First-principles data

At the r2SCAN meta-GGA level, galena (lead sulfide) [Fm-3m, #225] shows a calculated energy gap of 0.77 eV. In experiments on it, the band gap is 0.4 eV (galena). According to HSE06@PBE, a (11-20) film of InN (about 7 Å thick, with Ga for the outermost In) has a calculated energy gap of 1.88 eV. According to HSE06@PBE, monoclinic GeO6Si2 [C2, #5] has a calculated energy gap of 6.49 eV. According to PBE+D3(BJ), an ultrathin sheet of 4H-lead iodide [P6_3mc, #186] (3-layer) has a calculated energy gap of 2.35 eV. In the lab, PbI2 (P63mc) shows an optical gap of 2.58 eV (nanostructure, 3 layers, 3 nm, 4 K, exciton photoluminescence peak wavelength). At the DFT-LDA level, an ultrathin sheet of triclinic O10PdPtTe4 [P-1, #2] (2-layer) shows a calculated energy gap of 0.27 eV. At the DFT (PBEsol) level, the (0001) rhombohedral rhodium(III) sulfide surface [R-3c, #167] (7.9 Å thin film) shows a calculated energy gap of 0.19 eV. Experiment gives bulk Rh2S3 (orthorhombic, Pbcn) a band gap of 0.8 eV (thermal gap). According to HSE06@PBE, monoclinic Bi3SbSe3Te3 [Cm, #8] has a calculated energy gap of 0.62 eV. According to DFT (PBE), monoclinic HfO5W [Pm, #6] has a calculated energy gap of 0.73 eV. According to WC, the (11-20) hexagonal C3Ga3In surface [P-6m2, #187] (3.4 Å thin film) has a calculated energy gap of 0.52 eV. According to HSEsol, the (001) orthorhombic MoSi6W2 surface [C222, #21] (6.6 Å thin film) has a calculated energy gap of 0.00 eV. According to DFT (PBEsol), GaB3P4 [P-43m] has a calculated energy gap of 0.28 eV. According to RPBE, rhombohedral Mg2O6SiTi [R3, #146] has a calculated energy gap of 3.38 eV.